Computed values

CrVOF3 in P1 by r2SCAN+U → mass density 4.09 g/cm³, E_hull (compound itself excluded from the hull) 102 meV atom⁻¹
ordered CsIn0.5Al0.5H3 in C2/m, gap: HSE06, wavelength: 589, thickness: 500 by r²SCAN → calculated Kane parameter Ep for the transition across the lowest direct bandgap 5.77 eV
VMoO5 in P4/nmm by r2SCAN+U → mass density 3.90 g/cm³, E_hull (compound itself excluded from the hull) -5 meV atom⁻¹
Ca2MnCoSi2 in P4/nmm by r²SCAN → mass density 3.56 g/cm³, cohesion energy 4.07 eV/atom, D(EF) 0.375 per eV per atom
NaTaO3 in R-3, non-spin-polarized by r²SCAN → volume 12.8 A^3/atom [experiment: NaTaO3 (Pnma): volume 12.54 Å³/atom (diffraction)]
LaMnO3 in Fdd2 by GGA-PBE → magnetic moment 0.00 Bohr magnetons per atom
ordered CsHgI2.5Br0.5 in P1 by r²SCAN → calculated bandgap energy 2.46 eV
CoMnCrO4 in C2/c by r2SCAN+U → E_form -1.97 eV/atom
Pb2Th3O8 in P4/mmm by r²SCAN → magnetic moment 0.00 Bohr magnetons per atom
Mn6GaSn in P-6m2 by r²SCAN → calculated bandgap energy 0.00 eV
Sc2Ni2SnTe in P-4m2 by GGA-PBE → calculated bandgap energy 0.08 eV
BiFeO3 in P4mm by r2SCAN+rVV10 → E_form -1.53 eV/atom
MnTaN2 in R-3m by r²SCAN → mass density 10.21 g/cm³, E_hull (compound itself excluded from the hull) 133 meV atom⁻¹, cohesion energy 6.07 eV/atom, D(EF) 0.24 per eV per atom
CaHg2Zn2 in I4/mmm by r²SCAN → volume 21.8 A^3/atom
ordered Cs0.5Na0.5CrAs in P4/nmm by r²SCAN (remark: the magnetic order is undecided) → magnetic moment 1.33 Bohr magnetons per atom
KLaGeS4 in P21 by r2SCAN+rVV10 → volume 26.2 A^3/atom
K2Cu9S8 in Immm by r²SCAN → E_form -0.49 eV/atom
BaLaCuO2(BO3) in P4bm by r²SCAN → calculated min. direct gap 1.26 eV
YZrPt4 in Amm2 by r²SCAN → mass density 15.03 g/cm³, E_hull (compound itself excluded from the hull) 109 meV atom⁻¹, cohesion energy 6.51 eV/atom, D(EF) 0.33 per eV per atom
LiNbN2 in R-3m by the RPA on formation and cohesion (on PBE's orbitals) → ACFDT-RPA formation energy -0.94 eV/atom, RPA cohesive energy 5.41 eV/atom
LiMnVO4 in Cmcm by r2SCAN+U → mass density 3.71 g/cm³
EuZnSn in Imm2 by r2SCAN+rVV10 → modulus of rigidity (G) 36 GPa, E 87 GPa
ordered NiSn0.5Ge0.5 in Pmmn by r²SCAN → calculated bandgap energy 0.00 eV
FeO(OH) in Cm by r2SCAN+U → E_form -1.41 eV/atom [experiment: FeO(OH) (α, goethite, Pnma): formation enthalpy -133.6 kcal/mol]